Co3Zn (space group P4/mmm), (110) surface, 3.6 Å film by LDA => DOS within ~0.2 eV of EF 1.482 states/eV per atom, maximum atom-resolved spin moment 1.702 μ_B
tetragonal ordered YGa0.2Al0.8 (110) (space group P4/mmm, no. 123), 10.1 Å slab by LDA (remark: doubtful: it includes the strain energy of another functional's geometry) => specific surface energy 1.34 J/m^2
SrCa2O3 (space group P-3m1), (10-10) surface, 6.0 Å film by TPSS => calculated bandgap 0.73 eV
trigonal Cu2SnP2 (11-20) (space group P-3m1, no. 164), 7.6 Å slab by rev-vdW-DF2 => DOS within ~0.2 eV of EF 0.471 states/eV per atom
tetragonal LaHf2Ir2 (space group I4/mmm, no. 139) by r2SCAN+SOC => DOS within ~0.2 eV of EF 0.853 states/eV per atom
tetragonal Pd4Cu3As (space group I4/mmm, no. 139), neutral As monovacancy (V_As), periodic cell with 32 atoms by PBEsol => DOS within ~0.4 eV of EF 0.390 states/eV per atom
monoclinic V5Mo (100) (space group C2/m, no. 12), 11.0 Å slab by MACE-MPA-0 (machine-learned potential) => specific surface energy 2.82 J/m^2
tetragonal IrPt (001) (space group I41/amd, no. 141), 15.5 Å slab by r2SCAN+SOC (remark: doubtful: it includes the strain energy of another functional's geometry) => specific surface energy 2.50 J/m^2
tetragonal Y2HfN3 (space group I4/mmm, no. 139) by r2SCAN-L => DOS within ~0.4 eV of EF 0.182 states/eV per atom
Pd7ZnSb2As2 (space group I4/mmm) by PBEsol => a-axis lattice constant 3.844 Å, c 29.86 Å, ρ 9.062 g/cm3, mean nearest-neighbour distance 2.521 Å, shortest interatomic distance 2.430 Å
orthorhombic TlCdZrF7 (space group Cmcm, no. 63) by r2SCAN => a-axis lattice constant 6.833 Å, unit cell dimension b 11.07 Å, c 8.510 Å; vs experiment: a = 6.784 Å (single crystal, single-crystal X-ray diffraction, on the paper's own axes)
hexagonal Y3RuIn3Ge2 (space group P-62m, no. 189) by PET-OMAD-S (machine-learned potential) => Voigt–Reuss–Hill shear modulus 46.33 GPa, modulus of elasticity (Hill average) 117.5 GPa, elastic modulus C11 135.2 GPa, elastic modulus C12 44.08 GPa, elastic modulus C13 69.73 GPa, elastic modulus C33 124.3 GPa
tetragonal AgInGa2 (space group P4/mmm, no. 123), neutral In-on-Ag antisite (In_Ag), 32-atom cell, μi = μi(pure element) by SevenNet-0 (machine-learned potential) => defect formation enthalpy ΔHf 0.25 eV
hexagonal LiBa2CuP2 (space group P-6m2, no. 187) by r2SCAN+D3(BJ) => formation energy from the elements -0.99 eV per atom
rhombohedral Fe2Ir3 (space group R-3m, no. 166) by PET-OMat-S (machine-learned potential) => formation energy from the elements -0.02 eV per atom
cubic BaPdP (space group P213, no. 198), neutral P self-interstitial (P_i), 24-atom cell, μi = μi(pure element) by r2SCAN => defect formation enthalpy ΔHf 1.43 eV
tetragonal Y4Ru3Ni (100) (space group I4/mmm, no. 139), 4.7 Å slab by r2SCAN => specific surface energy 1.39 J/m^2
Ag2Cu3 (space group I4/mmm) by HSE06 => DOS within ~0.2 eV of EF 0.225 states/eV per atom
tetragonal FePt3Ni12 (space group I4/mmm, no. 139), neutral Ni monovacancy (V_Ni) (next to 8 Ni and 4 Pt), periodic cell with 32 atoms by r2SCAN => mean radial shift ⟨Δr⟩ of the defect's first neighbours (negative if inward) -0.015 Å, max. displacement of host atoms 0.049 Å
Sc3Ru2Pt, (101)-oriented film, roughly 12 Å in thickness, a {310} face of the cubic parent, outermost ruthenium substituted with cobalt by HSE06 => maximum atom-resolved spin moment 1.712 μ_B
monoclinic Cd2Zn4S2TeSe3 (space group Cm, no. 8) by Stillinger-Weber (force field) => mean atomic volume 24.5 Å³/atom
tetragonal SrCuGaSi2 (100) (space group I-4m2, no. 119), 8.5 Å slab by r2SCAN => E_vac − EF 3.59 eV
monoclinic Zr2TiGeO8 (space group P2, no. 3), Sb on the Ge site (Sb_Ge), substitution level 1/4 by DD-r2SCANH => calculated largest gap near EF 3.695 eV, calculated highest occupied to lowest unoccupied eigenvalue gap 1.559 eV, total spin moment ms of the cell 1 μ_B, maximum atom-resolved spin moment 0.162 μ_B
UNi4Zn (space group F-43m), Hf substituting for U, 1 in 4 by PBEsol => DOS within ~0.4 eV of EF 1.056 states/eV per atom
monoclinic Bi3SbSe6 (space group P21/m, no. 11) by PBEsol => a-axis lattice constant 12.02 Å, unit cell dimension b 4.077 Å, c 12.11 Å, ρ 7.188 g/cm3, mean nearest-neighbour distance 2.784 Å, angle between the a and c axes of the conventional cell 107.9 degrees
tetragonal SnHg3S4 (space group I-42m, no. 121), Cu on the Sn site (Cu_Sn), substitution level 1/4 by HSE06 (remark: doubtful: it includes the strain energy of another functional's geometry) => substitutional energy -0.63 eV
hexagonal Y3NiGa3Sn2 (10-10) (space group P-62m, no. 189), 18.7 Å slab by SOGGA (remark: doubtful: it includes the strain energy of another functional's geometry) => specific surface energy 1.02 J/m^2
rhombohedral SrGe2P2 (space group R-3m, no. 166), 2D form, 1 ML by HSE06 => ionisation energy 4.98 eV
Cr2AlC (space group R3m), (11-20) surface, 5.6 Å film by HISS (remark: doubtful: it includes the strain energy of another functional's geometry) => specific surface energy 0.57 J/m^2
Y5AuCu4 (space group P4/mmm) by MACE-MPA-0 (machine-learned potential) => mean atomic volume 21.8 Å³/atom
K2CrOF5 (space group C2/c), neutral He interstitial, 36-atom cell, from the pure elements by r2SCAN => defect formation enthalpy ΔHf 0.35 eV
TiF (space group R-3m), sheet, 4 layers by r2SCAN => calculated bandgap 0.00 eV